Crystal  Space group  Case  Functional  Remark  Result  expt.
NaCl-type SSc  -  +1.5% (111) biaxial strain  PBE  -  a-axis lattice constant 5.247 Å; crystallographic density D_x 3.544 g/cm^3; mean nearest-neighbour (NN) spacing 2.623 Å; smallest first-neighbour distance of scandium 2.623 Å; longest Sc bond length in the first coordination shell 2.623 Å; lattice strain perpendicular to the (111) planes -1.590 %  unstrained SSc (Fm-3m): a = 5.172 Å (300 K, powder X-ray diffraction), density = 3.66 g/cm³ (x-ray)
15R-CSi  R3m, no. 160  -  PBEsol  -  a-axis lattice constant 3.079 Å; lattice parameter c 37.77 Å; crystallographic density D_x 3.221 g/cm^3; mean nearest-neighbour (NN) spacing 1.885 Å; d_min(Si–any atom) 1.884 Å  a = 3.072, c = 37.7 Å (15R, 300 K), density = 3.21 g/cm³ (15R)
B1 FNa  -  -  PBEsol  -  a-axis lattice constant 4.628 Å; crystallographic density D_x 2.813 g/cm^3; mean nearest-neighbour (NN) spacing 2.314 Å  a = 4.62 Å (298 K), density = 2.8 g/cm³ (villiaumite, mineral specific gravity)
Cd2TiSnO6  R3  +2% biaxial strain in the (0001) plane  r²SCAN  -  a-axis lattice constant 5.496 Å; lattice parameter c 14.66 Å; crystallographic density D_x 6.333 g/cm^3; mean nearest-neighbour (NN) spacing 2.046 Å; smallest first-neighbour distance of tin 2.053 Å; longest Sn bond length in the first coordination shell 2.142 Å  -
CoNiCu2  P4mm  -3.6% biaxial strain in the (001) plane  LDA  -  a-axis lattice constant 2.359 Å; lattice parameter c 7.316 Å; crystallographic density D_x 9.979 g/cm^3; mean nearest-neighbour (NN) spacing 2.359 Å; smallest first-neighbour distance of copper 2.359 Å; longest Cu bond length in the first coordination shell 2.520 Å  -
rhombohedral O₆SiSnZn₂  R3, no. 146  -  r²SCAN  -  a-axis lattice constant 5.061 Å; lattice parameter c 13.70 Å; crystallographic density D_x 6.122 g/cm^3; mean nearest-neighbour (NN) spacing 1.870 Å; smallest first-neighbour distance of tin 2.024 Å; longest Sn bond length in the first coordination shell 2.090 Å  -
monoclinic IrMn₂Pd  C2/m, no. 12  -1% (001) biaxial strain  PBEsol  -  a-axis lattice constant 8.503 Å; lattice parameter b 2.733 Å; lattice parameter c 4.637 Å; crystallographic density D_x 12.80 g/cm^3; mean nearest-neighbour (NN) spacing 2.589 Å; smallest first-neighbour distance of iridium 2.584 Å  -
orthorhombic BaCoOS  Cmcm, no. 63  FM  PBEsol  -  a-axis lattice constant 3.895 Å; lattice parameter b 12.50 Å; lattice parameter c 6.018 Å; crystallographic density D_x 5.538 g/cm^3; mean nearest-neighbour (NN) spacing 2.226 Å  BaCoOS (Cmcm): a = 3.988, b = 12.755, c = 6.107 Å (X-ray powder diffraction, on the paper's own axes)
orthorhombic Ag₃Ni₃Sn₂  Pmm2, no. 25  ε_[001] = +1.6%, uniaxial  PBE  -  a-axis lattice constant 4.427 Å; lattice parameter b 5.660 Å; lattice parameter c 5.203 Å; crystallographic density D_x 9.390 g/cm^3; mean nearest-neighbour (NN) spacing 2.681 Å; smallest first-neighbour distance of nickel 2.627 Å  -
monoclinic FeGe₂MnO₆  C2/c, no. 15  -  PBE+U  -  a-axis lattice constant 10.01 Å; lattice parameter b 9.424 Å; lattice parameter c 5.295 Å; interaxial angle β in the conventional cell 102.2 °  -
monoclinic MnNi₂O₁₂Sr₇  C2, no. 5  -  PBE+U  -  a-axis lattice constant 9.559 Å; lattice parameter b 9.705 Å; lattice parameter c 6.778 Å; interaxial angle β in the conventional cell 92.10 °  -
WB4  Immm  -  PBEsol  -  a-axis lattice constant 2.957 Å; lattice parameter b 4.952 Å; lattice parameter c 5.773 Å; crystallographic density D_x 8.921 g/cm^3; mean nearest-neighbour (NN) spacing 1.872 Å; smallest first-neighbour distance of boron 1.788 Å  WB4 (P63/mmc): density = 10.158 g/cm³
Hf2Au  I4/mmm  -1.5% biaxial strain in the (001) plane  PBEsol  -  a-axis lattice constant 3.161 Å; lattice parameter c 11.78 Å; crystallographic density D_x 15.63 g/cm^3; mean nearest-neighbour (NN) spacing 2.941 Å; smallest first-neighbour distance of gold 2.941 Å; longest Au bond length in the first coordination shell 3.161 Å  unstrained Hf2Au (C11b, I4/mmm): a = 3.231, c = 11.606 Å
CrB-type BNi  -  -  PBE  -  a-axis lattice constant 2.949 Å; lattice parameter b 7.360 Å; lattice parameter c 2.979 Å; crystallographic density D_x 7.140 g/cm^3; mean nearest-neighbour (NN) spacing 1.946 Å  a = 2.93 Å (oC8, on the paper's own axes), density = 7.13 g/cm³ (CrB type)
monoclinic BGa₂N₄Sb  Cm, no. 8  pressure: 5 GPa  PBEsol  -  a-axis lattice constant 11.30 Å; lattice parameter b 2.966 Å; lattice parameter c 5.469 Å; crystallographic density D_x 6.424 g/cm^3; mean nearest-neighbour (NN) spacing 1.781 Å; average Sb-site bond length (4 nearest neighbors) 2.124 Å  -
monoclinic Bi₂Cl₂ScTa  P2/m, no. 10  -  PBE+D3(BJ)  -  a-axis lattice constant 6.454 Å; lattice parameter b 3.207 Å; lattice parameter c 6.990 Å; crystallographic density D_x 8.206 g/cm^3; mean nearest-neighbour (NN) spacing 2.661 Å; interaxial angle β in the conventional cell 90.75 °  -
tetragonal O₂Zr  P4₂/nmc, no. 137  pressure: 6 GPa  PBEsol  -  a-axis lattice constant 3.559 Å; lattice parameter c 5.104 Å; crystallographic density D_x 6.330 g/cm^3; mean nearest-neighbour (NN) spacing 2.076 Å; smallest first-neighbour distance of oxygen 2.076 Å; longest O bond length in the first coordination shell 2.076 Å  O2Zr (tetragonal, P42/nmc) at ambient pressure: a = 5.11 Å (face-centred fluorite-type cell), density = 6.16 g/cm³
rhombohedral Al₃Ni  R-3m, no. 166  +1.5% (0001) biaxial strain  PBEsol  -  a-axis lattice constant 2.858 Å; lattice parameter c 24.52 Å; crystallographic density D_x 4.008 g/cm^3; mean nearest-neighbour (NN) spacing 2.537 Å; smallest first-neighbour distance of aluminum 2.442 Å; longest Al bond length in the first coordination shell 2.858 Å  unstrained Al3Ni (ε, Pnma): density = 3.95 g/cm³
cubic MgMn₄O₈  F-43m, no. 216  -  PBE  -  a-axis lattice constant 8.229 Å; crystallographic density D_x 4.435 g/cm^3; mean nearest-neighbour (NN) spacing 1.936 Å  -
monoclinic CoMnSb₄  P2/m, no. 10  ε_[100] = -1%, uniaxial  PBEsol  -  a-axis lattice constant 5.625 Å; lattice parameter b 3.324 Å; lattice parameter c 6.482 Å; crystallographic density D_x 8.233 g/cm^3; mean nearest-neighbour (NN) spacing 2.530 Å; smallest first-neighbour distance of manganese 2.581 Å  -
monoclinic Ge₂Ni₃PtSi₂  Pm, no. 6  ε_[001] = +3%, uniaxial  PBEsol  -  a-axis lattice constant 5.292 Å; lattice parameter b 3.411 Å; lattice parameter c 5.958 Å; crystallographic density D_x 8.842 g/cm^3; mean nearest-neighbour (NN) spacing 2.332 Å; smallest first-neighbour distance of nickel 2.296 Å  -
rhombohedral Cd₂S₃Se₂Zn₃  R3m, no. 160  -  LDA  -  a-axis lattice constant 3.950 Å; lattice parameter c 48.83 Å; crystallographic density D_x 5.098 g/cm^3; mean nearest-neighbour (NN) spacing 2.398 Å; smallest first-neighbour distance of zinc 2.285 Å; longest Zn bond length in the first coordination shell 2.420 Å  -
rhombohedral AgCl₂Li  R-3m, no. 166  ε_[0001] = -2%, uniaxial  r²SCAN  -  a-axis lattice constant 3.781 Å; lattice parameter c 18.56 Å; crystallographic density D_x 4.027 g/cm^3; mean nearest-neighbour (NN) spacing 2.637 Å; smallest first-neighbour distance of silver 2.759 Å; longest Ag bond length in the first coordination shell 2.759 Å  -
trigonal MoS₈TaW₂  P3m1, no. 156  ε_[1-100] = +1.5%, uniaxial  r2SCAN+D3(BJ)  -  a-axis lattice constant 3.241 Å; lattice parameter c 24.58 Å; crystallographic density D_x 6.756 g/cm^3; mean nearest-neighbour (NN) spacing 2.419 Å; smallest first-neighbour distance of sulfur 2.408 Å; longest S bond length in the first coordination shell 2.452 Å  -
sigma-Ni₂O₇P₂  -  -2% (001) biaxial strain  PBEsol  not the ground state  a-axis lattice constant 4.361 Å; lattice parameter b 9.624 Å; lattice parameter c 5.292 Å; crystallographic density D_x 4.391 g/cm^3; mean nearest-neighbour (NN) spacing 1.614 Å; smallest first-neighbour distance of oxygen 1.530 Å  Ni2O7P2 (P21/c): a = 4.475, c = 5.212 Å (diffraction, on the paper's own axes); unstrained Ni2O7P2 (β, C2/m): density = 4.1698 g/cm³ (single crystal, 853 K, X-ray density, high-temperature Weissenberg X-ray)
monoclinic Cd₃PbSe₂Te₂  Pm, no. 6  -  PBE  -  a-axis lattice constant 7.823 Å; lattice parameter b 4.600 Å; lattice parameter c 15.79 Å; crystallographic density D_x 5.633 g/cm^3; mean nearest-neighbour (NN) spacing 2.772 Å; interaxial angle β in the conventional cell 96.65 °  -
tetragonal AsMn₂Na₂Sb  P4mm, no. 99  -  PBEsol  -  a-axis lattice constant 4.162 Å; lattice parameter c 7.242 Å; crystallographic density D_x 4.666 g/cm^3; mean nearest-neighbour (NN) spacing 2.733 Å; smallest first-neighbour distance of arsenic 2.502 Å; longest As bond length in the first coordination shell 2.502 Å  -
orthorhombic Se₄SnZr  Imma, no. 74  +1% (100) biaxial strain  PBE  -  a-axis lattice constant 7.568 Å; lattice parameter b 7.877 Å; lattice parameter c 11.32 Å; crystallographic density D_x 5.174 g/cm^3; mean nearest-neighbour (NN) spacing 2.724 Å; smallest first-neighbour distance of selenium 2.700 Å  -
trigonal HfS₃SeSn  P3m1, no. 156  ε_[1-100] = -1.2%, uniaxial  rev-vdW-DF2  -  a-axis lattice constant 3.654 Å; lattice parameter c 11.94 Å; crystallographic density D_x 5.639 g/cm^3; mean nearest-neighbour (NN) spacing 2.578 Å; smallest first-neighbour distance of sulfur 2.538 Å; longest S bond length in the first coordination shell 2.594 Å  -
Ge2ZrSiO6  Amm2  -  r²SCAN  -  a-axis lattice constant 7.052 Å; lattice parameter b 5.688 Å; lattice parameter c 6.353 Å; crystallographic density D_x 4.700 g/cm^3; mean nearest-neighbour (NN) spacing 1.808 Å  -
Cs2CoP2O7  P-421m  -  PBE+U  -  a-axis lattice constant 8.154 Å; lattice parameter c 6.451 Å  -
AuCuAl4  Cccm  -  PBEsol  -  a-axis lattice constant 5.035 Å; lattice parameter b 8.746 Å; lattice parameter c 8.627 Å; crystallographic density D_x 6.442 g/cm^3; mean nearest-neighbour (NN) spacing 2.587 Å  -